Calculated properties

r²SCAN run on rhombohedral LiCaCl3 (No. 161) finished: mean high-frequency relative permittivity = 2.733, static refractive index n(0) averaged over directions = 1.653, extraordinary minus ordinary refractive index = -0.004
r²SCAN run on cubic AuCu4Sb (No. 216) finished: ΔEf = 0.08 eV per atom
GGA-PBEsol run on monoclinic Ge4S2SeTe (No. 8) (remark: without LO-TO splitting) finished: highest optical phonon frequency at Γ = 235 cm⁻¹
BEEF-vdW run on monoclinic MgSnO3 (magnesium metastannate) (No. 11), uniaxial strain ε = -2.4% along [010] (remark: without LO-TO splitting) finished: highest optical phonon frequency at Γ = 682 cm⁻¹
GGA-PBEsol run on cubic Nb3AlC (No. 221) finished: bulk modulus K = 201 GPa
WC+SOC run on tetragonal V2Ru (No. 139) finished: density of states within about 0.2 eV of the Fermi energy = 0.748 states/eV per atom, average Fermi velocity = 4.129 10⁵ m/s
GGA-PBEsol run on ZrNi4Ag (F-43m), +1.2% biaxial strain in the (001) plane finished: bulk resistivity at room temperature = 13.8 micro-ohm cm
PET-OMat-S+D3(BJ) (machine-learned potential) run on monoclinic Ga4AlAs3N2 (No. 5) finished: ΔEf = -0.36 eV per atom
PBEsol+DMFT run on LiTaRuSn (F-43m) finished: max. long-lived d moment (PM state) = 0.000 μ_B, maximum instantaneous local moment of a d shell = 1.460 μ_B
r²SCAN run on monoclinic SrBiBO4 (No. 12) finished: reciprocal of the direction-averaged inverse hole effective mass = 4.023 m0
HSE06 run on hexagonal LiSr2AgP2 (No. 187) finished: calculated E_gap = 1.31 eV
PBEsol+D3(BJ) run on monoclinic ZnCdOS (No. 9) (remark: doubtful: it includes the strain energy of another functional's geometry) finished: mixing energy relative to Cd2OS and Zn2OS in the I-42d structure = -4.326 meV per atom
HSE06 run on tetragonal HfRu2Si2 (No. 139), using the HfNi2Si2 cell parameters finished: density of states within about 0.2 eV of the Fermi energy = 0.497 states/eV per atom
HSE06 run on GeSi3 (R-3), +0.5% uniaxial strain along [0001] (remark: doubtful) finished: calculated E_gap = 0.28 eV
r²SCAN run on monoclinic B8P3As4Sb (No. 6) finished: ΔEf = -0.14 eV per atom
rev-vdW-DF2 run on 2H-tungsten(IV) sulfide (No. 194), -2% isotropic strain within the (0001) plane finished: minimum optical phonon frequency ω_min at the Γ point (imaginary modes negative) = 26.44 cm⁻¹, direction-averaged lattice contribution to the thermal conductivity at 300 K = 142.9 W/m-K, lattice thermal conductivity perpendicular to the c axis at 300 K = 212.8 W/m-K, c-axis lattice thermal conductivity at 300 K = 3.000 W/m-K, isotropic average of the lattice thermal conductivity tensor at 300 K in the absence of isotopic disorder = 199.2 W/m-K; vs experiment: unstrained WS2 (P63/mmc): thermal conductivity = 53 W/(m K) (bilayer), thermal conductivity = 124 W/(m K) (in the basal plane, 295 K), thermal conductivity = 2.9 W/(m K) (along c, 295 K, frequency-domain thermoreflectance)